Computed values

According to r2SCAN meta-GGA, HfZrN [No. 6] ((001)-plane biaxial strain: -1.5%) has a cell parameter a of 5.390 angstrom, a b of 3.212 angstrom, a lattice constant c of 10.74 angstrom, a mass per unit volume of 10.13 g/cc, a mean NN distance of 2.227 angstrom and a shortest Hf–neighbor distance in the first coordination shell of 2.204 angstrom.

At the PET-OMAD-S (machine-learned potential) level, HfVB$_2$ [No. 31] (under +0.75% shear between [001] and [010]) shows an E$_{strained}$ − E$_{unstrained}$ of 0.319 meV per atom and a shearing stress of 1.281 GPa.

At the DFT (PBEsol) level, Hf2Au3Ga3 [Amm2] (-0.8% uniaxial strain along [001]) shows a cell parameter a of 4.638 angstrom, a b of 5.963 angstrom, a lattice constant c of 9.906 angstrom, a mass per unit volume of 14.03 g/cc, a mean NN distance of 2.811 angstrom and a shortest Ga–neighbor distance in the first coordination shell of 2.806 angstrom.

According to DFT (PBEsol), BiSbO$_4$ [No. 52] (under an applied pressure of 5 GPa) has a mass per unit volume of 8.435 g/cc, a mean NN distance of 1.999 angstrom and a minimum nearest-neighbour distance for Bi of 2.152 angstrom.

At the r2SCAN+SOC level, YTaO4 [P-4m2] (at 3 GPa) shows an atomic volume of 11.2 Å³/atom. In experiments on YTaO4 (P2/c) at ambient pressure, the volume is 12.25 Å³/atom (diffraction).

According to r2SCAN meta-GGA, Al$_2$NP [No. 156] ((0001)-plane biaxial strain: -3%) has an E$_{strained}$ − E$_{unstrained}$ of 23.38 meV per atom and an average of the two in-plane principal stresses (tension taken as positive) of -8.654 GPa.

At the DFT (PBE) level, LaYAl$_2$O$_6$ [No. 164] shows a CBM effective mass of 0.40 m_0.

According to SCAN, Ba$_2$CaMoO$_6$ [No. 225] (+3% biaxial strain in (001), no Poisson relaxation) (remark: doubtful) has a direction-averaged hole mass m$_h$ (harmonic mean) of 1.919 m_0.

According to DFT (PBE), Zr2TiCrN4 [P2/m] has an atomic volume of 10.7 Å³/atom.

At the DFT-LDA level, frohbergite (FeTe$_2$) shows a formation energy per atom of -0.16 eV/atom. In the lab, it shows a formation enthalpy of -17.3 kcal/mol (ε, 298 K).

At the PBEsol+SOC level, NbMo$_2$ [No. 164] ((0001)-plane biaxial strain: +2.4%) (remark: doubtful) shows a ⟨v$_F$⟩ of 7.107 10⁵ m/s.

At the DFT-LDA level, CdI2-type SiS$_2$ [No. 164] shows a calculated bandgap of 1.19 eV.

At the r2SCAN meta-GGA level, ScGaGeSiO$_7$ [No. 1] ((001)-plane biaxial strain: -3%) shows an atomic volume of 10.9 Å³/atom.

According to DFT (PBEsol), CuPd$_5$P$_2$As$_2$ [No. 42] ((010)-plane biaxial strain: +2.4%) has a density of states within about 0.2 eV of the Fermi energy of 0.645 states/eV per atom, an E$_{strained}$ − E$_{unstrained}$ of 6.486 meV per atom and an average of the two in-plane principal stresses (tension taken as positive) of 1.527 GPa.

At the DFT (PBEsol) level, CoAuNi$_2$Si$_4$ [No. 6] ((001)-plane biaxial strain: -2%) shows a density of states within about 0.2 eV of the Fermi energy of 0.319 states/eV per atom and an average of the two in-plane principal stresses (tension taken as positive) of -5.899 GPa.

At the DFT (PBEsol) level, InGa$_2$N$_3$ [No. 119] shows a min. optical phonon freq. at Γ (imag. as negative) of 121.5 1/cm.